Simulation summary

When 1T-TiSe2 [P-3m1] is calculated with DFT (r2SCAN), the Young's modulus (isotropic average) is 46.4 GPa, the polycrystalline Poisson's ratio ν is 0.216, the C13 is 6.6 GPa, the C33 is 21.8 GPa and the C66 is 43.6 GPa. When it is measured, the C33 is 39 GPa (trigonal, single crystal, inelastic neutron scattering) and the C66 is 39 GPa (trigonal, single crystal, inelastic neutron scattering).
We ran DFT (r2SCAN) on iron pyrite (FeS2) and found that its Young's modulus (isotropic average) is 328 GPa, its polycrystalline Poisson's ratio ν is 0.132, its C11 is 399 GPa, its C12 is 22.6 GPa, its C13 is 22.6 GPa and its C33 is 399 GPa. Measurements on it find a Young's modulus of 286.8 GPa (pyrite, 298 K, average value), a Poisson's ratio of 0.16 (pyrite, isotropic mean value for mineral), a C11 of 381.8 GPa (cubic, single crystal) and a C12 of 31 GPa (pyrite, single crystal, 298 K).
When EuTiO3 [Pm-3m, #221] is calculated with DFT (r2SCAN), the Young's modulus (isotropic average) is 285 GPa, the C11 is 363 GPa, the C33 is 363 GPa, the C44 is 106 GPa and the C66 is 106 GPa. In experiments on EuTiO3 (Pm-3m), the Young's modulus is 280 GPa (from the resonant ultrasound elastic moduli of Li et al.), the C11 is 307.2 GPa (cubic perovskite, single crystal, 288 K, resonant ultrasound spectroscopy) and the C44 is 116.3 GPa (cubic perovskite, single crystal, 288 K, resonant ultrasound spectroscopy).
When CaGeO3 perovskite [Pnma] is calculated with DFT (r2SCAN), the Young's modulus (isotropic average) is 291 GPa, the C11 is 347 GPa, the C12 is 126 GPa, the C13 is 114 GPa, the C33 is 345 GPa and the C44 is 131 GPa.
We ran DFT (r2SCAN) on α-Mg3Bi2 [P-3m1, #164] and found that its Young's modulus (isotropic average) is 45.1 GPa, its polycrystalline Poisson's ratio ν is 0.318, its C11 is 71.1 GPa, its C12 is 35.4 GPa, its C13 is 20.1 GPa and its C33 is 78.6 GPa. As measured, it has a Young's modulus of 36 GPa (by resonant ultrasound spectroscopy).